C8H9N3O (P-1): calculated and measured properties

Volume
- calculated, r2SCAN+rVV10: 8.97 Å³/atom
- measured: 9.58 Å³/atom (200 K, diffraction)